DFT results

Task: estimate the MACE-MPA-0 (machine-learned potential) result for Li$_3$Br$_2$I (I4/mmm, no. 139) (remark: without LO-TO splitting).
Answer: highest Γ-point phonon frequency 253 1/cm

Task: estimate the GGA-PBE result for LiBiO$_3$ (lithium bismuthate) (R-3c, no. 167) (on the lattice of LiNbO3) (remark: without LO-TO splitting).
Answer: highest Γ-point phonon frequency 731 1/cm

Q: What does PW91 give for NbBi (I41md) (remark: without LO-TO splitting)?
A: The highest Γ-point phonon frequency is 199 1/cm.

Q: What does GGA-PBE give for ordered Ta$_{0.5}$Nb$_{0.5}$C (R-3m, no. 166) (+3% biaxial strain in the (0001) plane, other dimensions held) (remark: without LO-TO splitting)?
A: The highest Γ-point phonon frequency is 615 1/cm.

Task: estimate the PBE+D3(BJ) result for Be$_2$SbI (P3m1, no. 156) (remark: doubtful; without LO-TO splitting).
Answer: highest Γ-point phonon frequency 581 1/cm

Experimentally, unstrained CsH2PO4 (P21) has a highest zone-centre phonon of 2680 cm⁻¹ (80 K, Raman).
Q: What does GGA-PBEsol give for CsH2PO4 (P21/m) (-1.5% uniaxial strain along [001]) (remark: without LO-TO splitting)?
A: The highest Γ-point phonon frequency is 2518 1/cm.

In the lab, unstrained ZnS (F-43m) shows a highest zone-centre phonon of 278 cm⁻¹ (at 16 K, by Raman scattering).
Task: estimate the GGA-PBE result for zinc blende ZnS (F-43m, no. 216) (-1% biaxial strain in the (111) plane) (remark: without LO-TO splitting).
Answer: highest Γ-point phonon frequency 270 1/cm

Q: What does GGA-PBE give for Co2CrSi (Fm-3m) (remark: without LO-TO splitting)?
A: The highest Γ-point phonon frequency is 306 1/cm.